Simulation summary

Calculations on MgZr$_2$Al [P4/mmm] with r2SCAN meta-GGA (remark: without LO-TO splitting) yield a highest zone-center phonon frequency of 316 cm⁻¹.
In the lab, CaCuO2 (infinite-layer, P4/mmm) shows a highest zone-centre phonon of 573 cm⁻¹ (film, 300 K, infrared reflectivity). Calculations on CaCuO$_2$ [P4/mmm] (ε$_{biax}$ = +3% in the (100) plane, all other strains zero) with SOGGA (remark: without LO-TO splitting) yield a highest zone-center phonon frequency of 597 cm⁻¹.
Calculations on CoTaO₃ [No. 148] with PET-OMat-S (machine-learned potential) (remark: without LO-TO splitting) yield a highest zone-center phonon frequency of 654 cm⁻¹.
When unstrained CuC2N3 (Cmcm) is measured, the highest zone-centre phonon is 2294 cm⁻¹ (powder, Raman and infrared spectroscopy). Calculations on CuC$_2$N$_3$ [Cmcm] (-1% equibiaxial strain in (001)) with r2SCAN+D3(BJ) (remark: without LO-TO splitting) yield a highest zone-center phonon frequency of 2407 cm⁻¹.
In experiments on unstrained AgInSe2 (I-42d), the highest zone-centre phonon is 219 cm⁻¹ (single crystal, polarised far-infrared reflectivity at room temperature). With DFT-LDA, we obtain for chalcopyrite AgInSe2 [I-42d] (-4.5% uniaxial strain along [110]) (remark: without LO-TO splitting) a highest zone-center phonon frequency of 216 cm⁻¹.
With GGA-PBEsol, we obtain for Zn4SSeTe2 [Pmm2] (remark: without LO-TO splitting) a highest zone-center phonon frequency of 206 cm⁻¹.
With PET-OMat-S (machine-learned potential), we obtain for Cd$_3$HgTl$_4$Cl$_4$ [I$\bar{4}$2m] (ε$_{biax}$ = +2.4% in the (001) plane, all other strains zero) (remark: without LO-TO splitting) a highest zone-center phonon frequency of 104 cm⁻¹.
Calculations on RuRhAu2 [I-4m2] with HSE06 hybrid DFT (remark: without LO-TO splitting) yield a highest zone-center phonon frequency of 204 cm⁻¹.
Experimentally, unstrained SiC (3-layer polytype, F-43m) has a highest zone-centre phonon of 795 cm⁻¹ (Raman). Calculations on 2H-SiC (uniaxially strained by +1.6% along [1$\bar{1}$00]) with GGA-PBEsol (remark: without LO-TO splitting) yield a highest zone-center phonon frequency of 823 cm⁻¹.
Calculations on NbAu$_2$ [P6/mmm] with PET-OMAD-S (machine-learned potential) (remark: without LO-TO splitting) yield a highest zone-center phonon frequency of 177 cm⁻¹.
Calculations on TaNb$_4$Mo [Cmmm] (uniaxially strained by +1% along [100]) with r2SCAN meta-GGA (remark: without LO-TO splitting) yield a highest zone-center phonon frequency of 230 cm⁻¹.
With GGA-PBEsol, we obtain for GaAl$_2$N$_3$ [P6$_3$mc] (under 4 GPa pressure) (remark: without LO-TO splitting) a highest zone-center phonon frequency of 855 cm⁻¹.
Experimentally, unstrained BP (zinc blende, F-43m) has a highest zone-centre phonon of 794 cm⁻¹ (300 K, Raman scattering). Calculations on wurtzite BP [P6$_3$mc] (uniaxially strained by -0.8% along [11$\bar{2}$0]) with GFN1-xTB (tight binding) (remark: without LO-TO splitting) yield a highest zone-center phonon frequency of 797 cm⁻¹.
Calculations on ScRh2Pt [P4/mmm] with BEEF-vdW (remark: without LO-TO splitting) yield a highest zone-center phonon frequency of 226 cm⁻¹.
Calculations on Li5PS [P4/mmm] with rev-vdW-DF2 (remark: without LO-TO splitting) yield a highest zone-center phonon frequency of 479 cm⁻¹.
Calculations on CuAgCoBr$_4$ [I$\bar{4}$] (+3% strain along [110], no Poisson relaxation) with HSE06 hybrid DFT (remark: without LO-TO splitting) yield a highest zone-center phonon frequency of 229 cm⁻¹.
With rVV10, we obtain for OsO$_4$ [I$\bar{4}$2m] (under 8 GPa pressure) (remark: without LO-TO splitting) a highest zone-center phonon frequency of 982 cm⁻¹.
Calculations on La$_2$InCu [Fm$\bar{3}$m] with HSE06 hybrid DFT (remark: without LO-TO splitting) yield a highest zone-center phonon frequency of 118 cm⁻¹.
Calculations on MgHgS$_2$ [Pmc2$_1$] with GGA-PBEsol (remark: without LO-TO splitting) yield a highest zone-center phonon frequency of 346 cm⁻¹.
Calculations on LiAgZnIn [F-43m] with HSE06 hybrid DFT (remark: without LO-TO splitting) yield a highest zone-center phonon frequency of 303 cm⁻¹.
With HSE06 hybrid DFT, we obtain for Cu$_5$Al [F$\bar{4}$3m] (remark: without LO-TO splitting) a highest zone-center phonon frequency of 364 cm⁻¹.
With r2SCAN meta-GGA, we obtain for Si$_7$Ge$_9$ [P3m1] (uniaxially strained by +0.8% along [0001]) (remark: without LO-TO splitting) a highest zone-center phonon frequency of 484 cm⁻¹.
With PET-OMat-S (machine-learned potential), we obtain for Y$_2$NiZnSi$_2$ [Pmm2] (remark: without LO-TO splitting) a highest zone-center phonon frequency of 360 cm⁻¹.
Calculations on Cs$_3$SO$_4$Br [P$\bar{4}$3m] with DFT-LDA (remark: without LO-TO splitting) yield a highest zone-center phonon frequency of 1011 cm⁻¹.
Calculations on Na$_3$TeO$_3$F$_3$ [R3] with r2SCAN meta-GGA (remark: without LO-TO splitting) yield a highest zone-center phonon frequency of 789 cm⁻¹.
With GGA-PBEsol, we obtain for VGa [Cmcm] (lattice parameters set to TaGa values) (remark: without LO-TO splitting) a highest zone-center phonon frequency of 262 cm⁻¹.
Measurements on Ca2CuO3 (Immm) find a highest zone-centre phonon of 670 cm⁻¹ (powder, FTIR transmission). With GGA-PBEsol, we obtain for Ca$_2$CuO$_3$ [Immm] (remark: without LO-TO splitting) a highest zone-center phonon frequency of 658 cm⁻¹.
With r2SCAN meta-GGA, we obtain for Na$_2$PbCdCl$_6$ [R3] (+1.5% strain along [1$\bar{1}$00], no Poisson relaxation) (remark: without LO-TO splitting) a highest zone-center phonon frequency of 244 cm⁻¹.
Calculations on In$_2$Al$_2$N$_3$Sb [C2] with GGA-PBEsol (remark: without LO-TO splitting) yield a highest zone-center phonon frequency of 657 cm⁻¹.
Calculations on IrAsTe [Pmn2$_1$] with r2SCAN meta-GGA (remark: without LO-TO splitting) yield a highest zone-center phonon frequency of 269 cm⁻¹.
Experimentally, unstrained ZnSe (zinc blende, F-43m) has a highest zone-centre phonon of 205 cm⁻¹ (powder, 300 K, Raman scattering). With HSE06 hybrid DFT, we obtain for ZnSe [P3m1] (lattice parameters set to ZnS values) (remark: without LO-TO splitting) a highest zone-center phonon frequency of 293 cm⁻¹.
With PET-OMAD-S (machine-learned potential), we obtain for HfZrVN$_2$ [R3m] (remark: without LO-TO splitting) a highest zone-center phonon frequency of 543 cm⁻¹.